RbBaP in P6_3/mmc, #194; MACE-MPA-0 (machine-learned potential); bulk modulus 31 GPa
Pd7In in I4/mmm, #139, +2% axial strain in the [100] direction; DFT (LDA); density of electronic states g(E) within roughly 0.2 eV on either side of the Fermi level 1.306 states/eV per atom
TiNb3C2 in P3m1, #156; PBEsol+SOC; density of electronic states g(E) within roughly 0.2 eV on either side of the Fermi level 0.752 states/eV per atom
Sc2PtAg in P4/mmm, #123; HSE12s; elastic stiffness coefficient c44 52.80 GPa; Poisson's ratio (Hill) 0.334; polycrystalline longitudinal sound velocity 4.245 km s⁻¹; S-wave velocity of the polycrystalline material 2.122 km s⁻¹; Debye temperature from elastic constants 265.2 K
PtPd5As in P4/mmm, #123; hybrid DFT (HSE06); density of electronic states g(E) within roughly 0.2 eV on either side of the Fermi level 0.413 states/eV per atom
HfSnGe2O8 in Cmmm; r²SCAN0; calculated bandgap 4.89 eV
PbTe in P63/mmc; DFT (r2SCAN); mean atomic volume 43.0 Å3/atom [expt.: PbTe (Fm-3m): volume 33.61 Å³/atom (298 K, diffraction)]
RbK4CuO2S in P4/mmm, #123; DFT-PBEsol; mean atomic volume 26.6 Å3/atom